{"formula": "Pb3Se2Te", "sg": "P21/m", "case": "(010) surface, 6.6 Å film", "xc": "DFT (PBE)", "remark": "doubtful", "calculated smallest direct gap [eV]": 0.800}
{"formula": "indium monoarsenide", "case": "(110) slab, ~9 Å thick, outermost As replaced by Sb", "xc": "r2SCAN+D4", "calculated smallest direct gap [eV]": 0.973}
{"formula": "ordered Cd0.5Hg0.5Te (11-20) surface", "sg": "P3m1", "case": "film thickness 6.9 Å", "xc": "DFT (PBEsol)", "calculated smallest direct gap [eV]": 1.433}
{"formula": "caesium chloride (1 1 0) surface", "sg": "Pm-3m", "case": "film thickness 11.2 Å", "expt.": "bulk CsCl (Pm-3m): band gap = 8.0 eV", "xc": "DFT (PBE)", "calculated smallest direct gap [eV]": 4.535}
{"formula": "diamond cubic elemental silicon (1 1 1) surface", "sg": "Fd-3m", "case": "15.8 Å slab, dangling bonds saturated with H", "expt.": "bulk Si (Fd-3m): smallest direct gap = 3.3 eV (approximate direct optical transition threshold)", "xc": "hybrid DFT (HSE06)", "calculated smallest direct gap [eV]": 2.381}
{"formula": "InGaS3", "sg": "R32", "expt.": "InGaS3 (P61): band gap = 2.73 eV (imaging spectroscopic ellipsometry)", "xc": "HSE06@PBE", "calculated smallest direct gap [eV]": 1.175}
{"formula": "wurtzite aluminium antimonide", "expt.": "AlSb (F-43m): smallest direct gap = 2.21 eV (298 K)", "xc": "AM05", "calculated smallest direct gap [eV]": 1.085}
{"formula": "Hf3S5Se", "sg": "Cm", "case": "isolated sheet, 2-layer slab", "expt.": "bulk Hf3S5Se (alloy, P-3m1): band gap = 1.73 eV (300 K, optical absorption edge)", "xc": "HSE06@PBE", "calculated smallest direct gap [eV]": 1.913}
{"formula": "ordered Si0.5Ge0.5 (10-10) surface", "sg": "R-3m", "case": "6.9 Å slab, dangling bonds saturated with H", "xc": "DFT (PBE)", "calculated smallest direct gap [eV]": 1.460}
{"formula": "sodium yttrium tetrafluoride (11-20) surface", "sg": "R-3m", "case": "film thickness 3.8 Å", "xc": "WC", "calculated smallest direct gap [eV]": 6.682}
{"formula": "GeSiO4", "sg": "P21/c", "case": "(001) surface, 4.7 Å film", "xc": "HSE06@PBE", "calculated smallest direct gap [eV]": 3.154}
{"formula": "wurtzite gallium mononitride", "expt.": "band gap = 3.4 eV (2H)", "xc": "GLLB-SC", "calculated smallest direct gap [eV]": 2.899}
{"formula": "Zn2MgO3", "sg": "Imm2", "expt.": "Zn2MgO3 (alloy, P63mc): band gap = 3.99 eV (film, optical transmission)", "xc": "DFT (LDA)", "calculated smallest direct gap [eV]": 1.457}
{"formula": "cubic boron monoarsenide (1 1 0) surface", "case": "film thickness 15.3 Å", "expt.": "bulk BAs (F-43m): smallest direct gap = 4.12 eV (298 K, ellipsometry)", "xc": "hybrid DFT (HSE06)", "calculated smallest direct gap [eV]": 2.230}
{"formula": "molybdic oxide-II", "sg": "P21/m", "case": "isolated sheet, 2-layer slab", "expt.": "MoO3 (orthorhombic alpha-MoO3, Pnma): smallest direct gap = 3.2 eV (nanostructure, diffuse reflectance spectroscopy)", "xc": "GLLB-SC", "calculated smallest direct gap [eV]": 4.046}
{"formula": "ordered Mg0.6Zn0.4O (0 0 1) surface", "sg": "Immm", "case": "film thickness 15.1 Å", "xc": "DFT (r2SCAN)", "calculated smallest direct gap [eV]": 1.881}
{"formula": "ordered ZrS0.5Se1.5", "sg": "Cm", "case": "isolated sheet, 2-layer slab", "xc": "revTPSS", "calculated smallest direct gap [eV]": 0.627}
{"formula": "ordered Mg0.5Cd0.5S0.5Te0.5", "sg": "R3m", "xc": "hybrid DFT (HSE06)", "calculated smallest direct gap [eV]": 1.583}
{"formula": "ordered Cd0.75Zn0.25Se", "sg": "P3m1", "xc": "DFT (LDA)", "calculated smallest direct gap [eV]": 0.407}
{"formula": "SnTiHf4S12", "sg": "P-1", "case": "isolated sheet, 1-layer-thick film", "xc": "hybrid DFT (HSE06)", "calculated smallest direct gap [eV]": 1.422}
{"formula": "BaSeS3", "sg": "P21/m", "case": "(001) surface, 6.8 Å film", "xc": "DFT (PBEsol)", "calculated smallest direct gap [eV]": 1.289}
{"formula": "ordered GaTe0.5Se0.5", "sg": "Cm", "case": "isolated sheet, 2-layer slab", "expt.": "GaTe0.5Se0.5 (alloy, monoclinic, C2/m): band gap = 1.8 eV (nanostructure, photoluminescence)", "xc": "PBE+D3(BJ)", "calculated smallest direct gap [eV]": 1.413}
{"formula": "ordered Ge0.75Si0.25 (11-20) surface", "sg": "R3m", "case": "9.9 Å slab, dangling bonds saturated with H", "xc": "HSE06@PBE", "calculated smallest direct gap [eV]": 1.611}
{"formula": "SnGeS2", "sg": "Pmc21", "case": "sheet, 3 layers", "xc": "DFT (LDA)", "calculated smallest direct gap [eV]": 0.959}